Calculated properties

Task: estimate the r²SCAN+U result for Ba2CeCu4O8 [No. 65].
Answer: K0 127 GPa

Q: What does r2SCAN meta-GGA give for ZrNbB2 [No. 38]?
A: The net magnetization is 0.00 μB/atom.

Task: estimate the perturbation theory (r²SCAN) result for SrBi2Te4 [No. 166] (temperature: 600, bands: hse06, carriers: electrons, doping: 19).
Answer: ion-clamped dielectric constant passed to AMSET 13.7

Task: estimate the r²SCAN, with independent particles result for Sc4Zn3Ga [No. 166].
Answer: optical constant k of the film at 193 nm 2.70, index of refraction of the film at 193 nm 1.29 and absorber thickness for OD = 3 at λ = 193 nm 40 nm

Q: What does MPB, on r²SCAN with the gap of HSE06 give for barium bismuth tantalate [No. 139]?
A: The minimum pitch between two waveguides at 450 nm is 580 nm.

Task: estimate the r2SCAN meta-GGA result for the (310) surface of CdZn3Te4 [P-43m] (remark: perhaps lowered by a distortion).
Answer: surface energy per unit area 0.39 J m⁻²

Q: What does r²SCAN, of the electrons alone, at long wavelengths give for Y3Cu3Sb4 [No. 220]?
A: The double refraction is 0.000 and the refraction index is 4.751.

Q: What does Boltzmann equation in the hybrid HSE06 give for Ga2Al2Sb2O9 [No. 55] (temperature: 300)?
A: The average lattice thermal conductivity at 300 K from the Boltzmann transport equation (HSE06) is 4.87 W/mK, the lattice thermal conductivity along the least conductive direction at 300 K (BTE, HSE06) is 3.80 W/mK, the ratio of largest to smallest principal lattice thermal conductivity at 300 K from the phonon Boltzmann equation at the HSE06 level is 1.68, the average phonon linewidth-to-frequency ratio at 300 K from the Boltzmann transport equation with HSE06 is 2.87 % and the κC/(κP + κC) at 300 K (phonon BTE, HSE06) is 9.18 %.

Q: What does r²SCAN with independent particles and HSE06's gap, at 589 nm give for CuNbO3 [C2/m] (gap: HSE06, wavelength: 589, thickness: 500)?
A: The sub-direct-gap refractive index n(589 nm) is 2.446 and the double refraction at 589 nm (if that is longer than the direct-gap wavelength) is 0.252.

Q: What does r2SCAN meta-GGA give for Y3Th2 [No. 166]?
A: The bandwidth of hyperbolic dispersion is 0.00 eV, the chroma in the L*a*b* color space is 2, the L* is 87, the a* (redness/greenness) is -2, the CIELAB b* is 0.0 and the smallest principal plasma frequency ħω_p is 3.63 eV.

Q: What does r2SCAN meta-GGA give for Co2FeSi [Fm-3m]?
A: The formation energy per atom is -0.42 eV per atom.
Experimentally, Co2FeSi (Fm-3m) has a formation enthalpy of -154 kJ/mol (powder, 298 K, high-temperature direct synthesis calorimetry).

Task: estimate the phonons alone in PBEsol, with the spins held in order, at 300 K result for Mn2Au5 [No. 12].
Answer: electron MFP for e-ph scattering ℓe-ph(300 K) 17.2 nm and resistivity due to electron-phonon scattering at 300 K 11.39 micro-ohm cm

Q: What does r2SCAN meta-GGA give for NaGdGeO4 [No. 62] (remark: without scattering by spins)?
A: The BTE-calculated LTC along the a axis at 300 K using r2SCAN is 3.14 W/mK, the phonon thermal conductivity along b at 300 K from r²SCAN Boltzmann transport calculations is 4.78 W/mK, the r2SCAN BTE lattice thermal conductivity along c at 300 K is 3.63 W/mK, the average LTC at 300 K excluding isotope scattering, from r2SCAN Boltzmann transport calculations is 3.89 W/mK and the maximum directional lattice thermal conductivity at 300 K from the Boltzmann transport equation with r2SCAN is 4.78 W/mK.

Task: estimate the r2SCAN meta-GGA result for Pr12Ni6Zn [Im-3].
Answer: K0 45 GPa

Task: estimate the HSE06 hybrid DFT result for ordered RaHf0.75Ti0.25O3 [No. 123].
Answer: formation energy per atom -3.28 eV per atom

Q: What does r²SCAN, with independent particles give for trirutile Ta2VO6 (gap: own, wavelength: 248, period: 100, width: 30, height: 150)?
A: The index of refraction of the film at 248 nm is 2.99 and the optical constant k of the film at 248 nm is 0.77.

Q: What does r2SCAN meta-GGA give for ScTi3N4 [No. 166]?
A: The formation energy per atom is -2.00 eV per atom.

Task: estimate the r²SCAN+DMFT at 600 K with a fixed double counting result for RbMn2Se4 [No. 10].
Answer: resistivity change with the assumed scattering rate scaled by 0.1 7 %, S²σ (paramagnetic, DMFT, T = 600 K) 3.8 μW/(cm K²) and electronic thermal conductivity κe in the paramagnetic state at 600 K from DMFT 2.2 W/mK

Q: What does r2SCAN meta-GGA give for CaSn(BO3)2 [R-3]?
A: The BTE-calculated LTC along the a axis at 300 K using r2SCAN is 12.86 W/mK, the phonon thermal conductivity along b at 300 K from r²SCAN Boltzmann transport calculations is 12.86 W/mK, the r2SCAN BTE lattice thermal conductivity along c at 300 K is 6.84 W/mK, the phonon mean-free-path at a normalised accumulated thermal conductivity of 0.5 at 300 K (Peierls–Boltzmann equation, r²SCAN) is 48.4 nm, the average LTC at 300 K excluding isotope scattering, from r2SCAN Boltzmann transport calculations is 11.16 W/mK and the τ_4ph⁻¹/τ_tot⁻¹ for heat-carrying modes (r2SCAN-BTE, T = 300 K) is 3.9 %.

Q: What does r²SCAN+rVV10 give for Ca2Pd3 [No. 71]?
A: The K0 is 83 GPa.

Task: estimate the r2SCAN meta-GGA result for arsenic pentasulfide [No. 14].
Answer: cell volume per atom 28.4 Å³/atom

Task: estimate the r²SCAN+rVV10 result for PbLa2O2 [I4/mmm].
Answer: cell volume per atom 23.9 Å³/atom

Task: estimate the the Boltzmann equation for a metal (r²SCAN, scaled by Ziman's formula, with PBEsol's spin-orbit correction) result for Ta2W5 [I4/mmm] (spin-orbit: if heavy).
Answer: ρph(77 K) from Ziman's formula (r2SCAN, with any SOC correction) 0.59 micro-ohm cm

Q: What does r2SCAN meta-GGA give for Ca4Rh3 [I-43d]?
A: The ρ is 4.91 g cm⁻³, the energy relative to competing phases is 248 meV atom⁻¹, the energy of cohesion is 3.65 eV per atom and the N(EF) is 0.98 per eV per atom.